Q: What does revTPSS give for neutral Ge<sub>P</sub> in NaGeP (space group P6<sub>3</sub>mc, #186) (calculated in a cell of 24 atoms)?
A: The computed widest gap in the density of states around E<sub>F</sub> is 0.416 eV and the computed E<sub>LUMO</sub> − E<sub>HOMO</sub> is 0.000 eV.

Q: What does PBE0 give for neutral V<sub>Si</sub> (site 1 of 3) in Ge<sub>3</sub>Si<sub>3</sub>N<sub>8</sub> (space group Cc, #9) (calculated in a cell of 28 atoms)?
A: The computed widest gap in the density of states around E<sub>F</sub> is 2.088 eV, the computed E<sub>LUMO</sub> − E<sub>HOMO</sub> is 0.000 eV, the total spin magnetic moment of the cell is 4 μB and the maximum spin magnetic moment on a single atom is 0.704 μB.

Q: What does HSE06+D3(BJ) give for MgSb<sub>4</sub>Te<sub>7</sub> (space group P-3m1, #164)?
A: The computed widest gap in the density of states around E<sub>F</sub> is 0.576 eV and the computed E<sub>LUMO</sub> − E<sub>HOMO</sub> is 0.576 eV.

Task: estimate the DFT-HSE06 result for Cl substituting for O (site 3 of 4) in LiSb3O8 (space group P21/c) (6.25% Cl).
Answer: computed widest gap in the density of states around E<sub>F</sub> 1.979 eV and computed E<sub>LUMO</sub> − E<sub>HOMO</sub> 0.000 eV

Q: What does DFT-HSE06 give for Na<sub>Si</sub> in Mg<sub>2</sub>SiO<sub>4</sub> (dimagnesium silicate) (space group Cmc2<sub>1</sub>, #36) (site fraction 1/6)?
A: The computed widest gap in the density of states around E<sub>F</sub> is 4.180 eV, the computed E<sub>LUMO</sub> − E<sub>HOMO</sub> is 0.118 eV, the total spin magnetic moment of the cell is 3 μB and the maximum spin magnetic moment on a single atom is 0.699 μB.
When undoped Mg2SiO4 (forsterite, Pnma) is measured, the band gap is 7.8 eV.

Task: estimate the r2SCANh result for a neutral H interstitial in K2GeCl6 (space group I4/m) (36-atom cell) (remark: doubtful: the result may have an error that comes from the set-up or the analysis).
Answer: computed widest gap in the density of states around E<sub>F</sub> 2.009 eV

Q: What does DFT-r2SCAN give for neutral V<sub>P</sub> in FrNa<sub>2</sub>P (space group Pmmn, #59) (calculated in a cell of 32 atoms)?
A: The computed widest gap in the density of states around E<sub>F</sub> is 0.579 eV and the computed E<sub>LUMO</sub> − E<sub>HOMO</sub> is 0.000 eV.

Q: What does DFT-r2SCAN give for GaAl<sub>4</sub>NAs<sub>4</sub> (space group Cm, #8)?
A: The computed widest gap in the density of states around E<sub>F</sub> is 0.965 eV and the computed E<sub>LUMO</sub> − E<sub>HOMO</sub> is 0.965 eV.

Q: What does DD-RSH-CAM give for Cs<sub>2</sub>VF<sub>4</sub> (space group I4/mmm, #139) (remark: not the ground state)?
A: The computed widest gap in the density of states around E<sub>F</sub> is 6.526 eV, the computed E<sub>LUMO</sub> − E<sub>HOMO</sub> is 6.526 eV and the maximum spin magnetic moment on a single atom is 2.494 μB.

Task: estimate the HSE06+D3(BJ) result for rhombohedral dibismuth triselenide.
Answer: computed widest gap in the density of states around E<sub>F</sub> 0.698 eV and computed E<sub>LUMO</sub> − E<sub>HOMO</sub> 0.698 eV
Measurements on it find a band gap of 0.22 eV (rhombohedral tetradymite, 10 K, luminescence).

Q: What does CAM-B3LYP give for zinc-blende ZnS (space group F-43m)?
A: The computed widest gap in the density of states around E<sub>F</sub> is 6.386 eV and the computed E<sub>LUMO</sub> − E<sub>HOMO</sub> is 6.386 eV.
When it is measured, the band gap is 3.6 eV (sphalerite, at Γ).

Task: estimate the DFT-HSE06 result for Mg substituting for Cu in Cu2GaAlO4 (space group P-3m1) (12.5% Mg).
Answer: computed widest gap in the density of states around E<sub>F</sub> 1.909 eV, computed E<sub>LUMO</sub> − E<sub>HOMO</sub> 0.280 eV, total spin magnetic moment of the cell 0.994 μB and maximum spin magnetic moment on a single atom 0.086 μB
In the lab, undoped CuAl0.5Ga0.5O2 (alloy, R-3m) shows a band gap of 2.84 eV (optical absorption).